When ordered In0.8Al0.2As (I-4, no. 82) (at the lattice parameters of In4AlP5) is calculated with DFT-LDA, the calculated lowest direct band-gap energy E_dir is 0.321 eV. We ran DFT-LDA on ordered Mg0.25Cd0.75O (P3m1, no. 156) (+1% uniaxial strain parallel to [0001]) (remark: doubtful: the gap is so narrow that the bands may be crossed or inverted) and found that its calculated lowest direct band-gap energy E_dir is 0.051 eV. When antimony trisulfide (Sb2S3) (R-3m, no. 166) is calculated with PBE0, the calculated lowest direct band-gap energy E_dir is 1.071 eV. When Sb2S3 (Pnma) is measured, the smallest direct gap is 1.72 eV (single crystal, optical absorption). When chromium trioxide (CrO3) (Ama2, no. 40) (-1.5% uniaxial strain parallel to [001]) is calculated with r2SCAN meta-GGA, the calculated lowest direct band-gap energy E_dir is 2.167 eV. In the lab, unstrained CrO3 (Ama2) shows an optical gap of 2.0 eV. We ran HSE06 hybrid DFT on ordered MgTe0.5S0.5 (P-4m2, no. 115) and found that its calculated lowest direct band-gap energy E_dir is 2.558 eV. We ran DFT (PBE) on ordered Mg0.5Cd0.5SnO3 (R3, no. 146) (-1% (0001) biaxial strain) and found that its calculated lowest direct band-gap energy E_dir is 1.913 eV. We ran HSEsol on ordered PbS0.5Se0.5 (R-3m, no. 166) and found that its calculated lowest direct band-gap energy E_dir is 0.633 eV. Experimentally, PbS0.5Se0.5 (alloy, Fm-3m) has a band gap of 0.33 eV (300 K). When ordered Ba0.5Ca0.5ZrO3 (P4/mmm, no. 123) is calculated with HSE06@PBE, the calculated lowest direct band-gap energy E_dir is 5.465 eV. When zinc telluride (ZnTe) (F-43m, no. 216) is calculated with HSE06@PBE, the calculated lowest direct band-gap energy E_dir is 1.901 eV. Experiment gives it a band gap of 2.3 eV (bulk). We ran DFT-LDA on Al4TeSe2S (P3m1) (+1.6% uniaxial strain along [1-100]) and found that its calculated lowest direct band-gap energy E_dir is 1.008 eV. We ran r2SCAN meta-GGA on α-lithium aluminate (+2.4% (0001) biaxial strain, out-of-plane dimension fixed) and found that its calculated lowest direct band-gap energy E_dir is 6.788 eV. We ran PBE0 on In5AlN6 (Cm) and found that its calculated lowest direct band-gap energy E_dir is 1.628 eV. We ran HSE06 hybrid DFT on zincblende gallium nitride (F-43m, no. 216) and found that its calculated lowest direct band-gap energy E_dir is 2.771 eV. Measurements on it find a band gap of 3.3 eV (zincblende, 0 K). When SnHfS4 (P3m1) (on the lattice of SnPtS4) is calculated with HSE06@PBE, the calculated lowest direct band-gap energy E_dir is 2.343 eV. When Sb2Si3O9 (P6_3/m, no. 176) is calculated with HSE06@PBE, the calculated lowest direct band-gap energy E_dir is 5.664 eV. When YAgOS (R3m, no. 160) is calculated with r2SCAN meta-GGA, the calculated lowest direct band-gap energy E_dir is 1.691 eV.